Computed values

Task: estimate the GGA-PBEsol result for Mo3Ti5 (P4/mmm, #123) (-0.75% axial strain in the [001] direction).
Answer: mean atomic volume 15.7 Å³ per atom

Q: What does SevenNet-l3i5+D3(BJ) (machine-learned potential) give for C22H12N2O2S (P-1, #2) (P = 1 GPa) (remark: doubtful: it relaxed to a cell whose proportions differ from the given one's by over 8%)?
A: The mean atomic volume is 8.6 Å³ per atom.
Experiment gives C22H12N2O2S (P-1) at ambient pressure a volume of 10.21 Å³/atom (173 K, diffraction).

Q: What does HSEsol give for In3AuPt2Gd3 (P-62m, #189) (cell parameters taken from La3Pt2AuIn3)?
A: The computed energy band gap is 0.00 eV.

Q: What does LDA give for Sn4S5Te3 (P3m1)?
A: The average DOS within approximately ±0.4 eV of the Fermi level is 0.289 states/eV per atom.

Task: estimate the r²SCAN result for Sr2NaKCl6 (R3, #146) (-2.4% biaxial strain parallel to (10-10)).
Answer: computed energy band gap 5.99 eV

Q: What does r2SCANh give for FeIn2BiO6 (R3, #146) (remark: not the ground state)?
A: The highest spin magnetic moment among all atomic sites is 4.127 μ_B.

Task: estimate the BEEF-vdW result for SnZrHf2S8 (P2/m, #10).
Answer: computed energy band gap 0.48 eV

Q: What does HSE give for In3AlO6 (Cmc21) (on the lattice of Lu3AlO6)?
A: The computed energy band gap is 1.63 eV.

Task: estimate the HSE result for VLuNO (P4/mmm, #123) (+1.5% biaxial strain parallel to (001)).
Answer: computed energy band gap 2.04 eV

Q: What does r²SCAN give for Zr4TiTaN6 (Amm2) (+2% biaxial strain in the (100) plane)?
A: The average DOS within approximately ±0.4 eV of the Fermi level is 0.317 states/eV per atom, the energy difference ΔE with respect to the unstrained lattice is 16.09 meV per atom and the average in-plane stress (tensile positive) is 11.29 GPa.

Task: estimate the r²SCAN result for Ni3CoRu4 (Imm2, #44) (P = 20 GPa).
Answer: mean atomic volume 11.5 Å³ per atom

Task: estimate the PBEsol+DMFT result for CrAgTe2 (Cm, #8) (remark: not the ground state).
Answer: largest local d moment surviving at long times in the paramagnet 3.449 μ_B and largest instantaneous d-shell magnetic moment 3.644 μ_B

Q: What does TPSS give for SnAuPd2 (Pmmm, #47)?
A: The average DOS within approximately ±0.4 eV of the Fermi level is 0.502 states/eV per atom.

Task: estimate the r²SCAN result for B2 MnNi.
Answer: average DOS within approximately ±0.2 eV of the Fermi level 0.548 states/eV per atom, average vF 4.125 10⁵ m/s, electron spin polarization in an energy window around EF -41.35 % and highest spin magnetic moment among all atomic sites 3.854 μ_B

Q: What does BLYP give for Ca2LuNi7P3 (I-4m2) (on the lattice of Ca2LuPt7P3)?
A: The average DOS within approximately ±0.4 eV of the Fermi level is 0.650 states/eV per atom.

Q: What does GGA-PBEsol give for KPH (P1, #1)?
A: The minimum optical phonon frequency ω_min at the Γ point (imaginary modes negative) is 94.76 cm^-1.

Q: What does AM05 give for Zr6GeSb2 (P-62c, #190) (remark: doubtful: it includes the strain energy of another functional's geometry)?
A: The total energy with respect to the P-62m configuration with 50% unlike-atom pairs is 80.63 meV per atom.

Q: What does PET-MAD-S 1.6 (machine-learned potential) give for CdPb5S6 (P-3m1, #164) (P = 2 GPa)?
A: The mean atomic volume is 24.8 Å³ per atom.

Q: What does PET-MAD-S 1.6 (machine-learned potential) give for LaIn3 (Pm-3m)?
A: The mean atomic volume is 26.6 Å³ per atom.

Q: What does PET-MAD-S 1.6+D3(BJ) (machine-learned potential) give for PbBeMgGeAs4 (C2, #5)?
A: The bulk modulus B0 is 59 GPa.

Q: What does PET-OMAD-S (machine-learned potential) give for Hg7Se5Te2 (R3m, #160)?
A: The bulk modulus B0 is 46 GPa.

Q: What does r²SCAN give for PbCaTe2 (P4/mmm, #123) (cell parameters taken from CaSnTe2)?
A: The c33 is 112.9 GPa, the c44 is 14.99 GPa, the Hill-averaged Poisson ratio is 0.267, the polycrystalline longitudinal sound velocity is 3.617 km s⁻¹, the transverse acoustic velocity vT in polycrystalline form is 2.041 km s⁻¹ and the ΘD (elastic) is 211.3 K.

Task: estimate the rVV10 result for C14H10In2Cl4O4 (P-1, #2) (remark: doubtful: it relaxed to a cell whose proportions differ from the given one's by over 8%).
Answer: minimum optical phonon frequency ω_min at the Γ point (imaginary modes negative) 49.63 cm^-1

Q: What does HSE12s give for AlGd3O (P-4m2, #115) (P = 3 GPa)?
A: The average DOS within approximately ±0.4 eV of the Fermi level is 0.441 states/eV per atom and the highest spin magnetic moment among all atomic sites is 7.121 μ_B.

Task: estimate the GGA-PBEsol result for LuMn4Cu3O12 (Im-3) (remark: doubtful).
Answer: E_f -1.66 eV per atom

Task: estimate the r²SCAN result for PtHf3 (Pm-3n, #223) (cell parameters taken from Ti3Pt).
Answer: bulk modulus B0 327 GPa

Task: estimate the LDA result for ZrSnSSe3 (P21/m, #11).
Answer: electron band mass 0.80 m0

Task: estimate the SevenNet-l3i5+D3(BJ) (machine-learned potential) result for COSe (R3m, #160) (+4.5% biaxial strain parallel to (10-10)) (remark: without LO-TO splitting).
Answer: ω_max(Γ) 2055 cm^-1

Task: estimate the r²SCAN result for RuSi2 (Fm-3m, #225).
Answer: average DOS within approximately ±0.2 eV of the Fermi level 0.690 states/eV per atom and average vF 6.123 10⁵ m/s

Task: estimate the r²SCAN result for BiPt2BaSb (P21/m, #11) (remark: doubtful).
Answer: average DOS within approximately ±0.2 eV of the Fermi level 0.527 states/eV per atom

Q: What does HSE give for Hg2SrBaP2 (P-3m1, #164)?
A: The average DOS within approximately ±0.2 eV of the Fermi level is 0.500 states/eV per atom.

Q: What does HSE give for SrBaSbI (R3m, #160)?
A: The E_f is -1.59 eV per atom.